Simulation summary

formula; symmetry; method; volume [Å^3/atom]; experiment
MgHgSn; P4mm, no. 99; r²SCAN; 23.0; -
Sb2Te3; C2/m, no. 12; rev-vdW-DF2; 33.0; Sb2Te3 (R-3m): volume 31.24 Å³/atom (diffraction)
NaYTl2; Fm-3m; r²SCAN; 26.3; -
Y2Au2Tl; P4/mbm, no. 127; r²SCAN; 23.7; -